Formula & Space group & Case & expt. & Method & Remark & Result \\
\hline
Mo$_{2}$TiTe$_{6}$ & C2/m & - & - & rVV10 & - & E$_{f}$ -0.28 eV atom⁻¹ \\
Pt$_{2}$ZnAl & P4/mmm & - & - & DFT (r2SCAN) & - & electron-phonon resistivity at 300 K 5.6 μΩ cm \\
GaAsO4 & I-4 & - & - & TASK & - & effective mass of electrons 0.62 m_0 \\
OsRuP$_{4}$ & P2/m & - & - & DFT-PBEsol & - & E$_{f}$ -0.65 eV atom⁻¹ \\
LaNiGa5 & P4/mmm & - & - & DFT (LDA) & - & volume 17.7 Å³ per atom \\
Ti$_{6}$C & Cmmm & - & - & WC & - & D(E) averaged from about 0.2 eV below to about 0.2 eV above E$_{F}$ 0.815 states/eV per atom \\
beta-BeO & - & +1.2% isotropic strain within the (100) plane & - & Tersoff (force field) & - & strain energy E$_{s}$ 3.362 meV per atom; mean in-plane stress σ$_{∥}$ (positive = tensile) 5.579 GPa \\
ordered ZnS$_{0.25}$Se$_{0.75}$ & P3m1 & -1.5% isotropic strain within the (0001) plane & - & hybrid DFT (HSE06) & - & theoretical lowest direct band-gap energy E$_{dir}$ 2.447 eV; strain energy E$_{s}$ 4.270 meV per atom; mean in-plane stress σ$_{∥}$ (positive = tensile) -2.081 GPa \\
GaAlS$_{2}$Se & Cm & - & - & DFT-PBEsol & - & lowest zone-center optical phonon frequency (negative if imaginary) 83.22 cm^-1; mean high-frequency relative permittivity 6.124; long-wavelength index of refraction (isotropic average) 2.475 \\
AlSbSiS & P3m1 & - & - & rev-vdW-DF2 & - & bulk modulus K 29 GPa \\
ordered RuAl$_{0.5}$Ga$_{0.5}$ & P4/mmm & - & - & revTPSS & - & D(E) averaged from about 0.4 eV below to about 0.4 eV above E$_{F}$ 0.791 states/eV per atom; ΔE$_{mix}$ vs. Pm$\bar{3}$m RuAl and Pm$\bar{3}$m RuGa -7.088 meV per atom \\
Zr$_{2}$Pt$_{3}$Al & R$\bar{3}$m & - & - & hybrid DFT (HSE06) & - & D(E) averaged from about 0.2 eV below to about 0.2 eV above E$_{F}$ 0.673 states/eV per atom \\
MgTi$_{2}$C & R3m & - & - & HSEsol & - & theoretical bandgap 0.00 eV \\
half-Heusler TaRuSb & - & +2.4% uniaxial deformation along [001] & - & DFT (LDA) & - & theoretical lowest direct band-gap energy E$_{dir}$ 1.700 eV \\
RbNa$_{2}$Sc$_{3}$S$_{6}$ & Cm & at the lattice parameters of RbNa$_{2}$Sc$_{3}$Se$_{6}$ & - & HSE12 & doubtful: a control may not isolate what it is meant to, or may not be quite as described & theoretical lowest direct band-gap energy E$_{dir}$ 3.767 eV \\
Hf$_{2}$TiC$_{3}$ & I4/mmm & - & - & r²SCAN+rVV10 & doubtful: it includes the strain energy of another functional's geometry & E$_{f}$ -1.10 eV atom⁻¹ \\
zinc-blende BeSe & - & -1.5% isotropic strain within the (001) plane & BeSe (F-43m): highest zone-centre phonon = 501 cm⁻¹ (film, Raman scattering) & DFT-PBEsol & without LO-TO splitting & highest-frequency Γ mode without LO–TO splitting 521 cm^-1 \\
γ-InSe & R3m & -1.6% uniaxial strain along [11-20] & unstrained InSe (rhombohedral, R3m): smallest direct gap = 1.35 eV & r²SCAN+D3(BJ) & - & theoretical lowest direct band-gap energy E$_{dir}$ 0.931 eV \\
OsTlOCl4 & C2/m & +2% biaxial strain in the (100) plane & - & r²SCAN+rVV10 & without LO-TO splitting & highest-frequency Γ mode without LO–TO splitting 648 cm^-1 \\
BaMg$_{2}$Cu$_{2}$ & I4/mmm & - & - & MACE-MPA-0 (machine-learned potential) & - & lowest zone-center optical phonon frequency (negative if imaginary) 90.55 cm^-1 \\
ZrHfNi2Ge4 & P4mm & - & - & DFT (r2SCAN) & - & mass per unit volume 8.808 g/cm^3; mean NN distance 2.557 Å; cell length a 3.795 Å; lattice parameter c 8.868 Å; average distance from the Hf site to its 12 nearest neighbors 2.868 Å \\
LaPdSn & P$\bar{6}$m2 & - & - & optB88-vdW & - & D(E) averaged from about 0.2 eV below to about 0.2 eV above E$_{F}$ 0.463 states/eV per atom; average v$_{F}$ 4.646 10⁵ m/s \\
Al2PSb & R3m & - & - & DFT-PBEsol & without LO-TO splitting & highest-frequency Γ mode without LO–TO splitting 414 cm^-1 \\
ordered CdS$_{0.2}$Se$_{0.6}$Te$_{0.2}$ & R3m & uniaxial ε_[11$\bar{2}$0] = +2.4%, ε$_{⊥}$ = 0 & - & DFT (r2SCAN) & - & mean NN distance 2.657 Å; shortest S nearest-neighbour distance 2.551 Å; first-shell S bond distance (max.) 2.647 Å \\